Calculated properties

Calculations on LiCa2PSe in P4/mmm (-3% biaxial strain in the (001) plane) with LAK yield a calculated smallest valence-to-conduction band gap at the same k-point of 2.020 eV. With HISS, we obtain for BeZnGe2As4 in I-42m (on the lattice of BeZnSn2As4) a calculated smallest valence-to-conduction band gap at the same k-point of 0.510 eV. With r2SCAN meta-GGA, we obtain for RbSrTlCl6 in P312 a calculated smallest valence-to-conduction band gap at the same k-point of 3.054 eV. With DD-r2SCANH, we obtain for ordered CdS0.2Se0.2Te0.6 in R3m (+1.6% axial strain along [0001] at fixed cross-section) a calculated smallest valence-to-conduction band gap at the same k-point of 1.218 eV. Calculations on InAlAsBi in P-4m2 (constrained to the InAlAsSb lattice) with HSE06 hybrid DFT yield a calculated smallest valence-to-conduction band gap at the same k-point of 0.211 eV. With DFT (PBEsol), we obtain for zinc oxide in I4cm ((110) in-plane biaxial strain of -3%) a calculated smallest valence-to-conduction band gap at the same k-point of 1.007 eV. Experimentally, unstrained ZnO (wurtzite, P63mc) has a band gap of 3.2 eV. Calculations on TaPtAl in F-43m with SCAN yield a calculated smallest valence-to-conduction band gap at the same k-point of 0.742 eV. Calculations on magnesium tin nitride in Cm (constrained to the MgGeN2 lattice) with HSE06 hybrid DFT yield a calculated smallest valence-to-conduction band gap at the same k-point of 2.326 eV. Experiment gives unstrained MgSnN2 (alloy, Fm-3m) a band gap of 2.3 eV. With DFT (PBEsol), we obtain for ordered Sc0.5Al0.5N in R-3m a calculated smallest valence-to-conduction band gap at the same k-point of 2.517 eV. Calculations on tetradymite (Bi2Te2S) in R-3m (+1.12% shear strain between [1-100] and [0001]) with GW (G0W0@HSE06) yield a calculated smallest valence-to-conduction band gap at the same k-point of 0.768 eV. Experiment gives unstrained Bi2Te2S (R-3m) a band gap of 0.22 eV (polycrystal, from the Seebeck coefficient against temperature). Calculations on ordered GeZr0.5Ti0.5O4 in Imm2 with HSE06 hybrid DFT yield a calculated smallest valence-to-conduction band gap at the same k-point of 3.443 eV. With HISS, we obtain for CsSrBiBr6 in P312 ((11-20) in-plane biaxial strain of +0.8%) a calculated smallest valence-to-conduction band gap at the same k-point of 4.834 eV.